Calculated properties

Pt2AgCu5 in Cmmm, +1.5% biaxial strain in the (010) plane, other dimensions held
functional: PBEsol
remark: doubtful
density of states within about 0.2 eV of the Fermi energy: 0.380 states/eV per atom
energy relative to the unstrained structure: 6.309 meV/atom

LaNdBi2 in R-3m, -3% biaxial strain in the (0001) plane
functional: PBE
mean magnitude of the group velocity on the Fermi surface: 1.432 10⁵ m/s
largest atomic spin magnetic moment: 3.056 μ_B
energy relative to the unstrained structure: 3.381 meV/atom
avg. in-plane stress (+ = tension): -2.026 GPa

trigonal MgZn2Se3 in P3m1, #156
functional: MACE-MPA-0 (machine-learned potential)
single-crystal elastic constant C44: 18.59 GPa

HfO2 in Pca21
functional: PBE
lattice parameter a: 5.268 Å
cell length b: 5.048 Å
lattice parameter c: 5.079 Å
theoretical density: 10.35 g/cc
mean nearest-neighbor separation: 2.068 Å
minimum first-shell distance around O: 2.039 Å
lab value: HfO2 (tetragonal, P42/nmc): density 10 g/cm³

bcc molybdenum
functional: PBE
single-crystal elastic constant C44: 103.3 GPa
VRH Poisson's ratio: 0.301
longitudinal wave speed cL in a polycrystal: 6.499 km/s
isotropic aggregate VS: 3.469 km/s
elastic Debye temperature θD: 459.6 K
lab value: C44 109 GPa (body-centered cubic, quoted earlier experiment), Poisson's ratio 0.293 (bcc, 298 K), longitudinal speed of sound 6.3 km/s, transverse speed of sound 3350 m/s, or 3.35 km/s (298 K), Debye temperature 450 K (low-temperature value)

TaCrN2 in P4/mmm
functional: PET-OMat-S (machine-learned potential)
remark: without LO-TO splitting
highest phonon wavenumber at q = 0 (without LO–TO splitting): 491 cm⁻¹

monoclinic TiTa2NbC4 in C2/m, #12, +2% uniaxial strain along [100], other dimensions held
functional: r2SCAN
density of states within about 0.2 eV of the Fermi energy: 0.314 states/eV per atom
energy relative to the unstrained structure: 7.594 meV/atom
applied uniaxial stress (σ > 0 for tension): 11.03 GPa

TiAl3-type TaGa3
functional: PBEsol
formation enthalpy: -0.2 eV atom⁻¹

TiTaNbN3 in C2/m
functional: r2SCAN
density of states within about 0.4 eV of the Fermi energy: 0.422 states/eV per atom
E − E(Imm2 ordering): 2.979 meV/atom

cubic ZnCdNi4O8 in F-43m, #216, no spin
functional: PBEsol
total energy relative to the FM-initialised calculation: 58.80 meV per Ni atom

monoclinic MnZnO2 in Pm, #6, on the lattice of CoZnO2
functional: SCAN
magnetic moment: 0.0 μB/atom

monoclinic Mo3VSe4Te4 in Cm, #8
functional: rev-vdW-DF2
formation enthalpy: -0.5 eV atom⁻¹

CuAu-I-type GaAs0.5Sb0.5, +3% biaxial strain in the (001) plane
functional: r2SCAN
energy relative to the unstrained structure: 13.89 meV/atom
avg. in-plane stress (+ = tension): 2.766 GPa

tetragonal CuSe (copper(II) selenide) in P4/nmm, #129
functional: LDA
density of states within about 0.2 eV of the Fermi energy: 0.671 states/eV per atom
mean magnitude of the group velocity on the Fermi surface: 4.810 10⁵ m/s

trigonal ordered Sn0.25Si0.25Ge0.5 in P3m1, #156, +2% biaxial strain in the (0001) plane
functional: GFN1-xTB (tight binding)
frequency of the lowest Γ-point optical mode (negative values denote imaginary frequencies): 43.69 cm⁻¹

cubic double perovskite La2CoFeO6
functional: PET-OMat-S (machine-learned potential)
longitudinal wave speed cL in a polycrystal: 6.542 km/s
isotropic aggregate VS: 3.686 km/s
elastic Debye temperature θD: 539.6 K

monoclinic Sc4PO4Cl in C2/m, #12
functional: LDA
volume: 15 A^3/atom

TaNbSiGe in Pmm2, at 1.5 GPa
functional: r2SCAN
density of states within about 0.2 eV of the Fermi energy: 0.336 states/eV per atom

In2NAs in R3m, -3% biaxial strain in the (0001) plane
functional: LDA
density of states within about 0.2 eV of the Fermi energy: 0.204 states/eV per atom
energy relative to the unstrained structure: 17.63 meV/atom
avg. in-plane stress (+ = tension): -4.500 GPa

orthorhombic Li2PdO2 in Immm, #71, +3% biaxial strain in the (100) plane
functional: r²SCAN+D3(BJ)
average electronic part of the relative permittivity: 4.755

orthorhombic ordered W0.75Mo0.25O3 in Amm2, #38, -2% uniaxial strain along [100]
functional: PBEsol
lattice parameter a: 5.215 Å
cell length b: 10.75 Å
lattice parameter c: 7.910 Å
theoretical density: 6.287 g/cc
mean nearest-neighbor separation: 1.821 Å
minimum first-shell distance around O: 1.730 Å

PbP, two-dimensional crystal
functional: PBEsol
theoretical band-gap energy: 0.6 eV

NiGe in Pnma, on the lattice of RhGe
functional: PBE
density of states within about 0.4 eV of the Fermi energy: 0.442 states/eV per atom

BaSrHf2O6 in Fm-3m
functional: LDA
bulk modulus B: 184 GPa

hexagonal ordered Si0.5Ge0.5 in P6_3/mmc, #194
functional: GFN1-xTB (tight binding)
density of states within about 0.2 eV of the Fermi energy: 0.468 states/eV per atom
mean magnitude of the group velocity on the Fermi surface: 6.437 10⁵ m/s
E − E(P-6m2): 368.2 meV/atom

monoclinic Y2TaSbO8 in Cm, #8
functional: HSEsol
theoretical band-gap energy: 4.8 eV

cubic Na6S2O8FCl in Fm-3m, #225
functional: MS2
electron effective mass: 0.54 m_e

monoclinic MgSc2GeO6 in P2_1/c, #14, at 10 GPa
functional: r2SCAN
volume: 9 A^3/atom

orthorhombic Hf2CoNi3Si4 in C222, #21, -0.75% biaxial strain in the (100) plane
functional: PBE
density of states within about 0.2 eV of the Fermi energy: 0.521 states/eV per atom
spin polarization ratio near the Fermi energy: -0.07 %
largest atomic spin magnetic moment: 0.574 μ_B
energy relative to the unstrained structure: 1.659 meV/atom
avg. in-plane stress (+ = tension): -2.506 GPa

monoclinic Sc2InAlN4 in C2/m, #12, +1.6% uniaxial strain along [100]
functional: PBE
remark: doubtful: the k-points may have missed a band edge, or a crossing of bands
hole effective mass mh* harmonically averaged over directions: 0.661 m_e

tetragonal AgF2 (silver(II) fluoride) in P4_2/mnm, #136
functional: PBEsol
density of states within about 0.2 eV of the Fermi energy: 0.607 states/eV per atom

monoclinic Li2TaNbO6 in C2, #5
functional: WC
remark: doubtful: it includes the strain energy of another functional's geometry
formation enthalpy: -2.6 eV atom⁻¹